Simulation summary

* Fe2VSi (Fm-3m): PBE V/N 11.2 Å³/atom; vs expt.: volume 11.15 Å³/atom (diffraction)
* hexagonal MgRbSb (P-6m2): HSEsol V/N 37.1 Å³/atom
* cubic thallium tantalum selenide (P-43m): r2SCAN V/N 61.5 Å³/atom
* LaCrAs2 (P4/nmm): PBE V/N 21.6 Å³/atom
* trigonal Cr3TeI7 (P3m1): r2SCAN+rVV10 V/N 32.4 Å³/atom
* hexagonal CuNi4Ca (P-6m2): PBEsol V/N 13.3 Å³/atom
* Li6SbAs (P-6m2): HSE06 V/N 17.7 Å³/atom
* La2CuSbS5 (Ima2): r2SCAN+rVV10 V/N 23.6 Å³/atom
* cubic InNiPa (F-43m): r2SCAN V/N 21.7 Å³/atom
* Cd3BeS4 (I-42m): r2SCANh V/N 22.0 Å³/atom
* triclinic FeY2Rb2O5 (P1): r2SCAN+U V/N 16.1 Å³/atom
* hexagonal Hg2CaF6 (P-62m): r2SCAN+rVV10 V/N 12.3 Å³/atom